Compound	Symmetry	Functional	Remark	Formation energy [eV per atom]	measured
Dy18MnFe2Bi6	Amm2, no. 38	PBE	-	-0.4	-
ZnSiN2	R3m	LDA	doubtful: it includes the strain energy of another functional's geometry	-0.8	-
Hf2Si4CGe5	P3m1, no. 156	PET-OMat-S (machine-learned potential)	-	0.3	-
VMoN2	R-3m, no. 166	r²SCAN	doubtful: it includes the strain energy of another functional's geometry	-0.6	-
GaAlPSb	P3m1, no. 156	PET-OMat-S (machine-learned potential)	-	-0.3	-
Fe6Al2C	P4/mmm, no. 123	r²SCAN	doubtful: it includes the strain energy of another functional's geometry	-0.1	-
Cs2MnPtI6	P-3m1	PBE	-	-0.8	-
Fe2RuPd	Pmmm	PET-OMat-S (machine-learned potential)	-	0.1	-
cubic yttrium sesquioxide	Ia-3, no. 206	PBEsol	-	-3.7	formation enthalpy = -1905 kJ/mol (C-type)
NaZn2Ge2	I4/mmm, no. 139	PBEsol	-	-0.1	-
AlScTa2O8	I-4, no. 82	PBE	-	-3.0	-
platinum monosilicide (PtSi)	P6_3mc, no. 186	PBEsol	doubtful: it includes the strain energy of another functional's geometry	-0.3	PtSi (Pnma): formation enthalpy = -120 kJ/mol (298.15 K)
SiC	P63/mmc	RPBE	-	0.6	SiC (3C, F-43m): formation enthalpy = -62.7 kJ/mol, or -0.325 eV/atom (298 K)
NbCo2	Fd-3m, no. 227	LDA	-	-0.2	formation enthalpy = -13.7 kcal/mol (298 K)
HfZrZn6	I4mm, no. 107	RPBE	doubtful: it includes the strain energy of another functional's geometry	-0.2	-
VTaGe2Si2	C2	PBEsol	-	-0.3	-